Calculated properties

According to DFT (LDA), tetragonal Ti₂SnAsTe₂ (No. 115) has a density of states within about 0.2 eV of the Fermi level of 0.499 states/eV per atom. At the DFT-PBEsol level, VMnRu2 (P4/mmm) shows a bulk modulus of 258 GPa. At the DFT-HSE06 level, tetragonal NaMgAsO₄ (No. 82) shows a calculated smallest direct gap of 6.048 eV. At the DFT-PBEsol level, monoclinic Ca₃WO₆ (No. 12) (remark: doubtful) shows a mean electron effective mass of 1.11 electron masses. At the rVV10 level, monoclinic AlBN₂ (No. 6) (+2% [100] uniaxial strain) (remark: without LO-TO splitting) shows a highest zone-center phonon frequency of 1391 cm⁻¹. According to r2SCAN+rVV10, orthorhombic InCl (No. 63) has a volume of 28.2 Å³ per atom. In experiments on InCl (P213), the volume is 29.56 Å³/atom (diffraction). According to PET-MAD-S 1.6 (machine-learned potential), Ta3ZrN4 (P-6m2) has a formation energy of -1.43 eV per atom. According to PET-OMat-S (machine-learned potential), tetragonal Ca₈SnGeP₂ (No. 139) (at 3 GPa) has a volume of 28.0 Å³ per atom. At the DFT-r2SCAN level, trigonal AgGaPH (No. 156) (same cell size and shape as KGaPH) (remark: doubtful) shows a mean electronic relative permittivity of 9.768 and a long-wavelength refractive index (mean over directions) of 3.125. According to PET-OMAD-S (machine-learned potential), L12 Pt3In (Pm-3m) (+1.6% biaxial strain in the (111) plane) has a volume of 16.2 Å³ per atom. As measured, unstrained Pt3In (Pm-3m) has a volume of 15.86 Å³/atom (diffraction). At the DFT-PBEsol level, rhombohedral Zn₂Cd₃S₃Te₂ (No. 160) shows a formation energy of -0.51 eV per atom. At the DFT-PBEsol level, rhombohedral CdScAsSe (No. 160) (remark: doubtful: it relaxed to a cell whose proportions differ from the given one's by over 8%) shows a volume of 27.8 Å³ per atom.